Calculations on MgCd2ZnTe4 [I-4] with rev-vdW-DF2 yield a volume of 33 Å³/atom.
With DFT-r2SCAN, we obtain for K2Ga4O7 [P-31m] a volume of 12 Å³/atom.
Calculations on Mg2Ag5Al [P4/mmm] with DFT (LDA) yield a volume of 16 Å³/atom.
With r2SCAN+rVV10, we obtain for Sn4TeS3 [Pm] a volume of 27 Å³/atom.
Calculations on indium monobismuthide (InBi) [P4/nmm] with r2SCAN+rVV10 yield a volume of 30 Å³/atom. Experimentally, InBi (P4/nmm) has a volume of 29.88 Å³/atom (diffraction).
Calculations on Y3Ge4 [Cmcm] with DFT-r2SCAN yield a volume of 22 Å³/atom.
With DFT-r2SCAN, we obtain for ThAuAl2 [Cmcm] a volume of 21 Å³/atom.
With r2SCAN+rVV10, we obtain for Ca3Pd2Bi3 [Cmcm] a volume of 26 Å³/atom.
With DFT-r2SCAN, we obtain for MnNiRhSn [F-43m] a volume of 15 Å³/atom.
Calculations on GaSiO3 [I41/a] with DFT-r2SCAN yield a volume of 16 Å³/atom.
With r2SCAN+rVV10, we obtain for paraguanajuatite (dibismuth triselenide) a volume of 29 Å³/atom. Experimentally, it has a volume of 28.38 Å³/atom (diffraction).
With DFT-r2SCAN, we obtain for Th5Ru19P12 [P-62m] a volume of 15 Å³/atom.